Relaxed structures from a DFT study of Ru on Zn's site in ZnO (P63mc)

They can include metastable forms and reference structures, such as a clean host or a free molecule. Learned potentials proposed many of the starting structures, and made any amorphous part.

A periodic cell (O36RuZn35, net moment 4 μB), relaxed in HSE06:
72
Lattice="9.7064 0 0 4.8532 8.406 0 0 0 10.4233" pbc="T T T"
Zn 3.286 1.859 0.01
Zn 6.49 1.867 0.01
Zn 8.035 4.697 0.027
Zn 11.338 4.708 0.008
Zn 6.477 7.395 0.026
Zn 12.95 7.484 0.01
O 3.238 1.861 1.983
O 6.473 1.868 1.985
O 4.843 4.666 1.973
O 8.08 4.672 1.996
O 11.319 4.677 1.982
O 6.468 7.467 1.994
O 9.706 7.472 1.969
O 12.941 7.476 1.985
O 9.712 1.873 2.096
Zn 1.624 0.929 2.633
Zn 4.86 0.928 2.603
Zn 8.092 0.938 2.615
Zn 3.225 3.732 2.602
Zn 6.458 3.733 2.61
Zn 9.704 3.747 2.631
Zn 4.844 6.532 2.607
Zn 8.097 6.543 2.61
Zn 11.322 6.546 2.605
O 1.635 0.928 4.611
O 4.864 0.933 4.578
O 8.089 0.935 4.602
O 3.237 3.739 4.577
O 6.463 3.741 4.583
O 9.709 3.753 4.61
O 4.852 6.531 4.581
O 8.1 6.544 4.582
O 11.327 6.547 4.58
Zn 3.255 1.874 5.202
Zn 6.475 1.874 5.208
Zn 9.714 1.873 5.197
Zn 4.85 4.671 5.219
Zn 8.079 4.679 5.201
Zn 11.336 4.684 5.205
Zn 6.473 7.458 5.199
Zn 9.713 7.478 5.218
Zn 12.948 7.475 5.207
O 3.256 1.869 7.176
O 6.47 1.872 7.182
O 9.723 1.871 7.193
O 4.844 4.662 7.196
O 8.066 4.672 7.173
O 11.335 4.678 7.179
O 6.466 7.44 7.171
O 9.707 7.468 7.194
O 12.947 7.463 7.181
Zn 1.649 0.904 7.747
Zn 4.864 0.93 7.821
Zn 8.085 0.928 7.792
Zn 3.226 3.727 7.814
Zn 6.463 3.731 7.817
Zn 9.699 3.765 7.76
Zn 4.848 6.529 7.818
Zn 8.089 6.532 7.821
Zn 11.329 6.542 7.82
O 1.788 0.79 9.724
O 9.671 3.922 9.736
O 4.883 0.933 9.795
O 8.039 0.903 9.755
O 3.213 3.72 9.797
O 6.456 3.734 9.799
O 4.846 6.523 9.8
O 8.1 6.534 9.792
O 11.341 6.554 9.794
Ru 9.891 1.946 10.301
Zn 4.831 4.655 10.42
Zn 9.712 7.471 10.41

A periodic cell (O36RuZn35, charge -2), relaxed in HSE06 with forces of up to 0.11 eV/Å left:
72
Lattice="9.7064 0 0 4.8532 8.406 0 0 0 10.4233" pbc="T T T"
Zn 4.843 4.554 0.002
Zn 13.014 7.398 0.046
Zn 7.986 4.733 0.074
Zn 11.407 4.737 0.05
Zn 6.417 7.361 0.057
O 9.718 1.983 1.749
O 3.227 1.84 1.968
O 6.494 1.841 1.969
O 4.855 4.631 1.98
O 8.063 4.694 2.031
O 11.351 4.697 2.013
O 6.447 7.465 2.024
O 9.713 7.463 1.977
O 12.979 7.475 2.014
Zn 1.545 0.972 2.533
Zn 8.179 0.979 2.537
Zn 4.859 0.928 2.596
Zn 3.234 3.7 2.614
Zn 6.47 3.698 2.622
Zn 9.709 3.759 2.59
Zn 4.855 6.488 2.643
Zn 8.089 6.569 2.635
Zn 11.339 6.57 2.627
O 1.582 0.955 4.544
O 8.138 0.955 4.549
O 4.861 0.929 4.58
O 3.24 3.717 4.587
O 6.474 3.716 4.593
O 9.711 3.744 4.587
O 4.858 6.508 4.61
O 8.091 6.557 4.603
O 11.335 6.558 4.597
Zn 3.224 1.842 5.194
Zn 6.498 1.843 5.199
Zn 4.858 4.64 5.225
Zn 8.082 4.679 5.186
Zn 11.341 4.681 5.184
Zn 6.461 7.494 5.19
Zn 9.713 7.474 5.23
Zn 12.964 7.494 5.194
Zn 9.715 1.897 5.274
O 3.233 1.838 7.181
O 6.487 1.842 7.188
O 4.853 4.629 7.198
O 8.054 4.703 7.166
O 11.361 4.707 7.165
O 6.451 7.462 7.166
O 9.71 7.466 7.21
O 12.97 7.473 7.173
O 9.717 1.944 7.318
Zn 1.631 0.896 7.834
Zn 4.859 0.933 7.833
Zn 8.094 0.91 7.834
Zn 3.221 3.706 7.814
Zn 6.483 3.711 7.819
Zn 9.707 3.881 7.793
Zn 4.855 6.501 7.814
Zn 8.069 6.556 7.834
Zn 11.351 6.561 7.829
O 1.577 0.742 9.803
O 8.186 0.799 9.81
O 4.87 0.936 9.811
O 3.206 3.663 9.796
O 6.487 3.677 9.799
O 9.682 4.148 9.787
O 4.853 6.408 9.789
O 8.072 6.571 9.804
O 11.364 6.58 9.803
Ru 9.751 2.155 10.038
Zn 3.169 1.78 10.413
Zn 6.561 1.801 10.414
Zn 9.713 7.46 10.417

A periodic cell (O36RuZn35, charge -2, net moment 4 μB), relaxed in HSE06 with forces of up to 0.13 eV/Å left:
72
Lattice="9.7064 0 0 4.8532 8.406 0 0 0 10.4233" pbc="T T T"
Zn 3.254 1.86 0.011
Zn 6.475 1.861 0.01
Zn 8.03 4.722 0.027
Zn 11.37 4.718 0.021
Zn 6.466 7.434 0.027
Zn 12.955 7.462 0.019
O 3.244 1.859 1.984
O 6.474 1.86 1.984
O 4.858 4.661 1.969
O 8.091 4.671 1.994
O 11.331 4.672 1.99
O 6.474 7.464 1.995
O 9.713 7.468 1.966
O 12.95 7.465 1.99
O 9.713 1.87 2.089
Zn 1.627 0.928 2.622
Zn 4.86 0.922 2.608
Zn 8.091 0.928 2.615
Zn 3.242 3.727 2.602
Zn 6.47 3.726 2.604
Zn 9.712 3.746 2.633
Zn 4.856 6.521 2.609
Zn 8.101 6.543 2.611
Zn 11.324 6.543 2.609
O 1.626 0.925 4.605
O 4.858 0.922 4.582
O 8.089 0.926 4.601
O 3.244 3.73 4.577
O 6.468 3.729 4.579
O 9.71 3.741 4.611
O 4.856 6.523 4.583
O 8.098 6.54 4.583
O 11.323 6.54 4.582
Zn 3.247 1.865 5.203
Zn 6.471 1.863 5.204
Zn 9.71 1.864 5.208
Zn 4.857 4.661 5.22
Zn 8.079 4.674 5.197
Zn 11.342 4.675 5.198
Zn 6.472 7.46 5.203
Zn 9.712 7.469 5.226
Zn 12.949 7.463 5.204
O 3.252 1.869 7.176
O 6.47 1.87 7.176
O 9.716 1.873 7.201
O 4.857 4.663 7.195
O 8.074 4.678 7.169
O 11.347 4.679 7.171
O 6.472 7.452 7.175
O 9.713 7.469 7.201
O 12.953 7.457 7.177
Zn 9.709 3.768 7.746
Zn 1.641 0.915 7.771
Zn 4.861 0.935 7.821
Zn 8.081 0.92 7.785
Zn 3.237 3.728 7.815
Zn 6.477 3.728 7.815
Zn 4.857 6.53 7.818
Zn 8.089 6.535 7.821
Zn 11.335 6.537 7.822
O 1.73 0.83 9.741
O 8.011 0.865 9.746
O 9.692 3.989 9.719
O 4.861 0.938 9.794
O 3.23 3.726 9.793
O 6.47 3.728 9.794
O 4.852 6.523 9.796
O 8.087 6.556 9.791
O 11.337 6.558 9.793
Ru 9.771 2.006 10.305
Zn 4.851 4.656 10.417
Zn 9.712 7.473 10.41

A periodic cell (O36RuZn35, charge -1, net moment 3 μB), relaxed in HSE06 with forces of up to 0.10 eV/Å left:
72
Lattice="9.7064 0 0 4.8532 8.406 0 0 0 10.4233" pbc="T T T"
Ru 10.006 1.709 0.228
O 3.22 1.875 1.974
O 6.439 1.882 1.966
O 4.842 4.68 1.971
O 8.064 4.694 1.967
O 11.314 4.683 1.98
O 6.459 7.485 1.973
O 9.7 7.478 1.969
O 12.928 7.478 1.979
O 9.602 1.93 2.211
Zn 1.617 0.937 2.626
Zn 4.837 0.937 2.594
Zn 3.224 3.749 2.592
Zn 6.461 3.744 2.596
Zn 4.837 6.545 2.594
Zn 11.315 6.545 2.604
Zn 8.08 6.553 2.592
Zn 7.99 0.907 2.652
Zn 9.683 3.837 2.654
O 1.617 0.941 4.59
O 4.854 0.934 4.57
O 8.061 0.927 4.617
O 6.469 3.743 4.576
O 3.231 3.752 4.569
O 9.702 3.771 4.618
O 4.842 6.543 4.57
O 8.094 6.545 4.568
O 11.32 6.545 4.582
Zn 3.248 1.886 5.176
Zn 6.455 1.882 5.224
Zn 9.684 1.886 5.168
Zn 4.852 4.677 5.201
Zn 8.074 4.687 5.224
Zn 11.33 4.684 5.225
Zn 6.468 7.462 5.175
Zn 9.706 7.478 5.212
Zn 12.937 7.468 5.227
O 3.267 1.88 7.145
O 9.707 1.869 7.15
O 6.479 7.439 7.144
O 6.475 1.873 7.19
O 4.858 4.669 7.176
O 8.089 4.666 7.19
O 11.331 4.669 7.193
O 9.714 7.47 7.188
O 12.946 7.47 7.195
Zn 1.633 0.925 7.664
Zn 4.861 0.932 7.816
Zn 8.103 0.944 7.83
Zn 3.242 3.733 7.809
Zn 6.472 3.737 7.82
Zn 9.708 3.72 7.827
Zn 4.859 6.535 7.808
Zn 8.095 6.533 7.817
Zn 11.33 6.534 7.832
O 1.795 0.834 9.612
O 4.88 0.929 9.79
O 8.079 0.919 9.783
O 3.252 3.735 9.784
O 6.473 3.739 9.793
O 9.721 3.763 9.778
O 4.865 6.532 9.784
O 8.111 6.523 9.79
O 11.344 6.531 9.803
Zn 3.291 1.879 10.415
Zn 6.508 1.869 10.407
Zn 8.11 4.645 10.406
Zn 4.862 4.67 10.417
Zn 11.329 4.657 10.414
Zn 6.494 7.424 10.415
Zn 9.726 7.465 10.409
Zn 12.959 7.484 10.414

A periodic cell (O36RuZn35), relaxed in HSE06:
72
Lattice="9.7064 0 0 4.8532 8.406 0 0 0 10.4233" pbc="T T T"
Zn 3.367 1.889 0.018
Zn 6.525 1.925 0.036
Zn 8.054 4.624 0.044
Zn 11.288 4.643 0.007
Zn 4.806 4.687 0.004
Zn 6.502 7.332 0.037
Zn 12.968 7.531 0.005
O 9.636 1.926 1.866
O 3.226 1.88 1.984
O 6.429 1.903 2.005
O 4.814 4.692 1.984
O 8.032 4.7 2.013
O 11.298 4.694 1.983
O 6.454 7.472 1.998
O 9.693 7.484 1.98
O 12.916 7.496 1.98
Zn 1.558 0.968 2.533
Zn 4.838 0.935 2.621
Zn 8.065 0.966 2.569
Zn 3.198 3.753 2.609
Zn 6.424 3.763 2.638
Zn 9.668 3.764 2.571
Zn 4.815 6.556 2.614
Zn 8.085 6.559 2.628
Zn 11.312 6.554 2.62
O 1.602 0.946 4.53
O 4.859 0.934 4.595
O 8.085 0.953 4.558
O 9.692 3.745 4.559
O 3.213 3.754 4.586
O 6.448 3.753 4.614
O 4.827 6.548 4.589
O 8.096 6.542 4.599
O 11.321 6.548 4.605
Zn 3.232 1.877 5.159
Zn 6.474 1.88 5.215
Zn 9.699 1.885 5.181
Zn 4.828 4.684 5.222
Zn 8.082 4.671 5.218
Zn 11.297 4.676 5.223
Zn 6.463 7.475 5.155
Zn 9.705 7.479 5.234
Zn 12.93 7.504 5.222
O 3.278 1.874 7.138
O 6.482 7.427 7.133
O 6.502 1.871 7.199
O 9.739 1.857 7.163
O 8.098 4.646 7.2
O 4.833 4.676 7.198
O 11.293 4.662 7.211
O 9.71 7.471 7.212
O 12.937 7.506 7.21
Zn 1.675 0.895 7.671
Zn 4.878 0.939 7.821
Zn 3.218 3.726 7.808
Zn 6.456 3.744 7.822
Zn 4.851 6.548 7.807
Zn 8.094 6.517 7.826
Zn 11.333 6.535 7.836
Zn 8.119 0.967 7.862
Zn 9.691 3.703 7.875
O 1.965 0.706 9.643
O 4.95 0.935 9.803
O 3.213 3.731 9.788
O 6.419 3.769 9.798
O 4.843 6.544 9.786
O 8.137 6.477 9.804
O 11.362 6.531 9.816
O 8.175 1.051 9.868
O 9.637 3.66 9.877
Ru 10.099 1.672 10.276
Zn 9.729 7.465 10.421

A periodic cell (O36RuZn35, net moment 4 μB), relaxed in HSE06:
72
Lattice="9.7064 0 0 4.8532 8.406 0 0 0 10.4233" pbc="T T T"
Zn 3.292 1.87 0.015
Zn 6.477 1.876 0.012
Zn 8.044 4.696 0.023
Zn 11.329 4.696 0.005
Zn 6.486 7.401 0.025
Zn 12.944 7.485 0.004
O 3.243 1.864 1.987
O 6.474 1.868 1.986
O 4.848 4.668 1.971
O 8.086 4.667 1.994
O 11.321 4.672 1.98
O 6.473 7.462 1.995
O 9.707 7.471 1.969
O 12.941 7.472 1.981
O 9.718 1.861 2.096
Zn 1.637 0.921 2.636
Zn 4.861 0.925 2.606
Zn 8.089 0.931 2.617
Zn 3.231 3.735 2.602
Zn 6.461 3.735 2.607
Zn 9.708 3.738 2.626
Zn 4.846 6.533 2.606
Zn 8.1 6.536 2.61
Zn 11.321 6.541 2.601
O 1.633 0.93 4.614
O 4.859 0.933 4.579
O 8.088 0.936 4.604
O 3.24 3.742 4.577
O 6.464 3.743 4.58
O 9.71 3.746 4.609
O 4.853 6.536 4.58
O 8.098 6.543 4.582
O 11.324 6.545 4.576
Zn 3.253 1.879 5.205
Zn 6.47 1.877 5.204
Zn 9.712 1.87 5.201
Zn 4.852 4.675 5.218
Zn 8.081 4.677 5.199
Zn 11.335 4.682 5.202
Zn 6.473 7.46 5.204
Zn 9.711 7.478 5.216
Zn 12.944 7.471 5.205
O 3.254 1.873 7.18
O 6.466 1.877 7.176
O 9.72 1.868 7.2
O 4.847 4.669 7.195
O 8.069 4.675 7.171
O 11.336 4.679 7.177
O 6.47 7.448 7.177
O 9.708 7.471 7.192
O 12.946 7.463 7.178
Zn 1.647 0.911 7.759
Zn 4.863 0.933 7.821
Zn 8.078 0.929 7.783
Zn 3.23 3.733 7.817
Zn 6.466 3.735 7.818
Zn 9.701 3.763 7.756
Zn 4.849 6.536 7.819
Zn 8.091 6.533 7.82
Zn 11.328 6.541 7.82
O 1.8 0.799 9.741
O 8.011 0.904 9.747
O 9.666 3.903 9.733
O 4.878 0.933 9.794
O 3.22 3.728 9.798
O 6.454 3.741 9.799
O 4.848 6.536 9.8
O 8.104 6.534 9.792
O 11.338 6.545 9.794
Ru 9.86 1.906 10.314
Zn 4.836 4.668 10.418
Zn 9.717 7.473 10.41

A periodic cell (O36RuZn35, charge +2, net moment 2 μB), relaxed in HSE06 with forces of up to 0.14 eV/Å left:
72
Lattice="9.7064 0 0 4.8532 8.406 0 0 0 10.4233" pbc="T T T"
Zn 3.311 1.853 0.031
Zn 6.436 1.907 0.029
Zn 11.343 4.751 0.03
Zn 12.952 7.432 0.028
Zn 7.913 4.741 0.07
Zn 6.441 7.29 0.07
O 9.754 1.9 1.706
O 4.822 4.657 1.95
O 3.25 1.861 1.976
O 6.473 1.877 1.979
O 8.044 4.679 2.011
O 11.321 4.693 1.976
O 6.453 7.436 2.012
O 9.7 7.473 1.965
O 12.946 7.477 1.977
Zn 1.639 0.908 2.515
Zn 8.112 0.952 2.483
Zn 9.691 3.773 2.515
Zn 4.868 0.92 2.621
Zn 3.218 3.731 2.612
Zn 6.422 3.74 2.627
Zn 4.827 6.502 2.627
Zn 8.101 6.549 2.637
Zn 11.316 6.565 2.621
O 1.622 0.933 4.537
O 8.114 0.954 4.515
O 9.704 3.748 4.537
O 4.868 0.935 4.589
O 3.219 3.732 4.581
O 6.455 3.739 4.593
O 4.843 6.531 4.592
O 8.098 6.548 4.6
O 11.328 6.559 4.588
Zn 9.727 1.885 4.848
Zn 3.258 1.872 5.182
Zn 6.482 1.875 5.183
Zn 4.835 4.665 5.215
Zn 8.065 4.682 5.178
Zn 11.333 4.696 5.182
Zn 6.465 7.453 5.176
Zn 9.711 7.48 5.219
Zn 12.948 7.487 5.183
O 3.242 1.855 7.174
O 6.509 1.867 7.174
O 4.822 4.657 7.193
O 8.063 4.668 7.166
O 11.312 4.689 7.175
O 6.453 7.457 7.165
O 9.7 7.473 7.196
O 12.956 7.513 7.175
Zn 1.723 0.855 7.775
Zn 4.88 0.935 7.786
Zn 8.062 0.924 7.814
Zn 3.208 3.725 7.796
Zn 6.443 3.738 7.796
Zn 9.687 3.873 7.779
Zn 4.838 6.52 7.796
Zn 8.083 6.538 7.796
Zn 11.335 6.567 7.786
O 9.78 1.914 8.007
O 4.88 0.933 9.774
O 3.133 3.683 9.782
O 6.413 3.734 9.777
O 4.817 6.5 9.777
O 8.083 6.54 9.776
O 11.331 6.57 9.773
O 1.632 0.772 9.903
O 8.168 0.989 9.891
O 9.569 3.834 9.901
Ru 9.846 1.95 10.074
Zn 4.77 4.629 10.404
Zn 9.694 7.471 10.419

A periodic cell (O36RuZn35, charge +3, net moment 3 μB), relaxed in HSE06 with forces of up to 0.56 eV/Å left:
72
Lattice="9.7064 0 0 4.8532 8.406 0 0 0 10.4233" pbc="T T T"
Zn 6.335 1.927 0.046
Zn 3.35 1.982 0.049
Zn 8.048 4.74 0.023
Zn 12.928 7.315 0.05
Zn 6.497 7.407 0.024
Zn 11.483 4.725 0.051
O 9.627 1.838 1.613
O 4.874 4.683 1.938
O 3.235 1.899 1.985
O 6.432 1.885 1.985
O 8.087 4.677 1.96
O 11.35 4.664 1.988
O 12.936 7.433 1.988
O 6.467 7.478 1.96
O 9.701 7.474 1.959
Zn 1.667 0.916 2.519
Zn 7.977 0.873 2.533
Zn 9.711 3.802 2.519
Zn 4.828 0.915 2.629
Zn 3.281 3.766 2.632
Zn 6.462 3.755 2.621
Zn 4.862 6.522 2.623
Zn 11.29 6.535 2.63
Zn 8.097 6.551 2.619
O 1.6 0.946 4.515
O 8.066 0.926 4.528
O 9.703 3.728 4.515
O 4.835 0.931 4.588
O 3.247 3.747 4.59
O 6.48 3.742 4.581
O 4.859 6.548 4.582
O 8.085 6.543 4.582
O 11.307 6.534 4.588
Zn 9.679 1.861 4.804
Zn 3.236 1.887 5.18
Zn 6.436 1.885 5.177
Zn 4.867 4.681 5.21
Zn 8.08 4.684 5.186
Zn 11.338 4.672 5.178
Zn 12.935 7.44 5.176
Zn 6.472 7.468 5.186
Zn 9.701 7.475 5.213
O 3.192 1.881 7.171
O 6.444 1.873 7.169
O 11.314 4.638 7.168
O 4.868 4.68 7.185
O 8.106 4.657 7.183
O 6.459 7.506 7.183
O 9.699 7.473 7.188
O 12.932 7.451 7.167
Zn 7.932 0.845 7.744
Zn 1.663 0.916 7.76
Zn 4.816 0.931 7.775
Zn 6.469 3.739 7.784
Zn 3.257 3.753 7.782
Zn 9.712 3.808 7.763
Zn 4.851 6.536 7.784
Zn 8.084 6.544 7.771
Zn 11.3 6.517 7.775
O 9.619 1.833 8.067
O 4.826 0.94 9.763
O 6.537 3.728 9.77
O 3.306 3.779 9.761
O 11.312 6.521 9.762
O 4.878 6.588 9.769
O 8.098 6.554 9.76
O 8.014 0.874 9.931
O 1.61 1.087 9.927
O 9.843 3.685 9.922
Ru 9.631 1.842 10.109
Zn 4.925 4.705 10.394
Zn 9.718 7.483 10.416

A periodic cell (O36RuZn35, charge +3, net moment 1 μB), relaxed in HSE06 with forces of up to 0.18 eV/Å left:
72
Lattice="9.7064 0 0 4.8532 8.406 0 0 0 10.4233" pbc="T T T"
Zn 7.984 4.747 0.046
Zn 6.483 7.34 0.048
Zn 9.705 7.478 0
Zn 3.335 1.944 0.058
Zn 6.315 1.956 0.065
Zn 11.423 4.722 0.053
Zn 12.931 7.304 0.062
O 9.713 1.879 1.693
O 4.852 4.676 1.934
O 3.244 1.884 1.986
O 6.458 1.881 1.986
O 8.072 4.683 1.972
O 11.336 4.677 1.982
O 6.47 7.459 1.973
O 9.707 7.478 1.959
O 12.941 7.463 1.983
Zn 1.642 0.917 2.512
Zn 8.052 0.918 2.535
Zn 9.699 3.771 2.511
Zn 4.844 0.916 2.634
Zn 3.256 3.755 2.63
Zn 6.449 3.759 2.626
Zn 4.856 6.517 2.624
Zn 11.299 6.546 2.633
Zn 8.105 6.551 2.629
O 1.614 0.938 4.525
O 8.088 0.939 4.543
O 9.703 3.739 4.523
O 4.85 0.934 4.592
O 3.238 3.744 4.588
O 6.47 3.747 4.584
O 4.856 6.541 4.582
O 8.095 6.546 4.588
O 11.317 6.543 4.591
Zn 9.709 1.876 4.814
Zn 3.244 1.883 5.175
Zn 6.449 1.889 5.171
Zn 4.854 4.677 5.21
Zn 8.079 4.684 5.177
Zn 11.334 4.678 5.176
Zn 12.943 7.45 5.171
Zn 6.473 7.462 5.176
Zn 9.706 7.478 5.215
O 3.214 1.872 7.171
O 6.47 1.874 7.172
O 4.85 4.673 7.188
O 8.091 4.663 7.173
O 11.312 4.656 7.171
O 6.462 7.482 7.172
O 9.706 7.477 7.192
O 12.942 7.474 7.172
Zn 1.68 0.895 7.73
Zn 8.019 0.898 7.656
Zn 9.701 3.816 7.744
Zn 4.84 0.934 7.772
Zn 3.238 3.743 7.778
Zn 6.46 3.747 7.777
Zn 4.853 6.531 7.777
Zn 8.09 6.542 7.766
Zn 11.313 6.532 7.771
O 9.687 1.857 8.019
O 4.838 0.939 9.768
O 3.23 3.741 9.768
O 6.488 3.737 9.765
O 8.097 6.547 9.756
O 11.313 6.53 9.766
O 4.855 6.565 9.765
O 1.57 0.984 9.918
O 9.712 3.668 9.909
O 8.12 0.967 9.96
Ru 9.662 1.83 10.096
Zn 4.859 4.681 10.392

A periodic cell (O36RuZn35, charge +3, net moment 1 μB), relaxed in DD-RSH-CAM with forces of up to 0.39 eV/Å left:
72
Lattice="9.7064 0 0 4.8532 8.406 0 0 0 10.4233" pbc="T T T"
Zn 7.979 4.744 0.047
Zn 6.477 7.345 0.047
Zn 3.334 1.945 0.054
Zn 6.311 1.959 0.066
Zn 11.435 4.725 0.053
Zn 12.933 7.295 0.065
O 9.706 1.872 1.674
O 4.852 4.675 1.935
O 3.247 1.883 1.981
O 6.454 1.882 1.983
O 8.072 4.683 1.971
O 11.339 4.68 1.98
O 6.47 7.458 1.971
O 9.705 7.476 1.96
O 12.941 7.459 1.982
Zn 1.645 0.918 2.502
Zn 8.046 0.914 2.525
Zn 9.702 3.774 2.501
Zn 4.844 0.916 2.634
Zn 3.256 3.753 2.627
Zn 6.449 3.758 2.625
Zn 4.857 6.516 2.624
Zn 11.299 6.546 2.633
Zn 8.103 6.551 2.63
O 1.613 0.939 4.516
O 8.091 0.94 4.536
O 9.704 3.737 4.515
O 4.849 0.934 4.593
O 3.236 3.742 4.588
O 6.471 3.747 4.585
O 4.857 6.541 4.584
O 8.093 6.546 4.591
O 11.318 6.543 4.593
Zn 9.71 1.875 4.793
Zn 3.242 1.88 5.174
Zn 6.45 1.887 5.165
Zn 4.853 4.676 5.208
Zn 8.081 4.683 5.176
Zn 11.332 4.678 5.174
Zn 6.473 7.466 5.175
Zn 9.706 7.477 5.213
Zn 12.943 7.452 5.165
O 3.212 1.869 7.173
O 6.473 1.873 7.169
O 4.849 4.673 7.187
O 8.096 4.66 7.176
O 11.308 4.655 7.173
O 6.463 7.489 7.176
O 9.706 7.477 7.193
O 12.943 7.478 7.17
Zn 1.679 0.898 7.75
Zn 8.021 0.899 7.651
Zn 4.843 0.935 7.772
Zn 3.237 3.742 7.777
Zn 6.461 3.747 7.776
Zn 9.702 3.813 7.755
Zn 4.853 6.531 7.775
Zn 8.089 6.541 7.768
Zn 11.315 6.534 7.772
O 9.68 1.854 8.055
O 4.839 0.939 9.771
O 3.233 3.74 9.768
O 6.484 3.736 9.767
O 8.092 6.544 9.762
O 11.314 6.532 9.769
O 4.855 6.561 9.767
O 1.557 0.992 9.926
O 9.72 3.666 9.922
O 8.142 0.973 9.98
Ru 9.664 1.849 10.097
Zn 4.857 4.679 10.391
Zn 9.703 7.476 10.421

A periodic cell (O36RuZn35, charge +2), relaxed in DD-RSH-CAM with forces of up to 0.17 eV/Å left:
72
Lattice="9.7064 0 0 4.8532 8.406 0 0 0 10.4233" pbc="T T T"
Zn 3.312 1.917 0.044
Zn 6.384 1.917 0.045
Zn 8.008 4.723 0.042
Zn 11.4 4.72 0.044
Zn 6.472 7.384 0.042
Zn 12.936 7.38 0.045
O 9.703 1.87 1.771
O 4.849 4.672 1.949
O 3.243 1.879 1.986
O 6.453 1.879 1.986
O 8.07 4.68 1.983
O 11.333 4.678 1.985
O 6.466 7.458 1.983
O 9.702 7.474 1.964
O 12.938 7.458 1.986
Zn 1.624 0.929 2.51
Zn 8.073 0.929 2.511
Zn 9.701 3.75 2.509
Zn 4.847 0.919 2.625
Zn 3.247 3.748 2.622
Zn 6.449 3.748 2.621
Zn 4.849 6.52 2.621
Zn 8.098 6.548 2.625
Zn 11.304 6.547 2.625
O 1.614 0.937 4.535
O 8.088 0.939 4.536
O 9.703 3.739 4.535
O 4.851 0.932 4.591
O 3.234 3.741 4.588
O 6.467 3.741 4.588
O 4.851 6.54 4.588
O 8.091 6.545 4.591
O 11.317 6.545 4.59
Zn 9.705 1.873 4.841
Zn 3.243 1.877 5.183
Zn 6.458 1.878 5.183
Zn 4.851 4.674 5.216
Zn 8.077 4.681 5.185
Zn 11.331 4.68 5.183
Zn 6.47 7.464 5.184
Zn 9.704 7.477 5.218
Zn 12.939 7.464 5.183
O 3.223 1.869 7.175
O 6.474 1.869 7.175
O 4.848 4.672 7.195
O 8.088 4.666 7.177
O 11.314 4.666 7.175
O 6.463 7.48 7.177
O 9.702 7.474 7.197
O 12.941 7.481 7.175
Zn 1.681 0.897 7.78
Zn 4.848 0.936 7.783
Zn 8.017 0.898 7.777
Zn 3.232 3.739 7.789
Zn 6.464 3.739 7.789
Zn 9.701 3.815 7.78
Zn 4.848 6.537 7.79
Zn 8.085 6.54 7.784
Zn 11.319 6.54 7.783
O 9.703 1.869 7.984
O 4.848 0.939 9.777
O 3.224 3.735 9.779
O 6.478 3.735 9.78
O 8.087 6.542 9.775
O 11.321 6.539 9.777
O 4.851 6.553 9.78
O 8.102 0.947 9.886
O 1.588 0.958 9.885
O 9.707 3.705 9.884
Ru 9.693 1.867 10.096
Zn 4.851 4.674 10.4
Zn 9.704 7.476 10.419

A periodic cell (O36RuZn35, charge +1, net moment 1 μB), relaxed in DD-RSH-CAM with forces of up to 0.22 eV/Å left:
72
Lattice="9.7064 0 0 4.8532 8.406 0 0 0 10.4233" pbc="T T T"
Zn 3.281 1.85 0.019
Zn 6.444 1.894 0.021
Zn 7.981 4.726 0.044
Zn 11.335 4.731 0.022
Zn 6.455 7.359 0.044
Zn 12.951 7.436 0.023
O 9.727 1.889 1.786
O 3.245 1.864 1.982
O 6.465 1.874 1.984
O 4.83 4.659 1.958
O 8.052 4.681 2.003
O 11.325 4.689 1.984
O 6.456 7.442 2.004
O 9.7 7.473 1.964
O 12.943 7.468 1.986
Zn 1.617 0.922 2.505
Zn 8.104 0.946 2.498
Zn 9.693 3.752 2.507
Zn 4.857 0.922 2.612
Zn 3.224 3.732 2.606
Zn 6.437 3.739 2.615
Zn 4.837 6.509 2.616
Zn 8.095 6.548 2.622
Zn 11.313 6.556 2.613
O 1.613 0.937 4.54
O 8.108 0.95 4.535
O 9.704 3.741 4.541
O 4.861 0.934 4.586
O 3.225 3.734 4.581
O 6.46 3.739 4.587
O 4.847 6.531 4.588
O 8.097 6.549 4.59
O 11.324 6.554 4.586
Zn 9.719 1.883 4.904
Zn 3.246 1.869 5.185
Zn 6.474 1.874 5.187
Zn 4.841 4.666 5.219
Zn 8.073 4.681 5.18
Zn 11.329 4.688 5.185
Zn 6.467 7.462 5.18
Zn 9.709 7.479 5.219
Zn 12.946 7.479 5.187
O 3.236 1.857 7.169
O 6.491 1.866 7.173
O 4.83 4.659 7.196
O 8.067 4.675 7.159
O 11.314 4.686 7.168
O 6.458 7.461 7.159
O 9.702 7.474 7.196
O 12.948 7.497 7.172
Zn 1.701 0.868 7.828
Zn 4.865 0.939 7.798
Zn 8.052 0.916 7.83
Zn 3.208 3.725 7.803
Zn 6.457 3.738 7.802
Zn 9.688 3.857 7.827
Zn 4.844 6.529 7.801
Zn 8.078 6.539 7.801
Zn 11.331 6.555 7.798
O 9.744 1.9 7.938
O 1.696 0.794 9.848
O 4.874 0.936 9.78
O 3.175 3.704 9.789
O 6.439 3.735 9.784
O 9.629 3.899 9.845
O 4.833 6.51 9.783
O 8.083 6.544 9.777
O 11.333 6.565 9.779
O 8.094 0.933 9.863
Ru 9.78 1.925 10.089
Zn 4.804 4.641 10.404
Zn 9.698 7.472 10.407
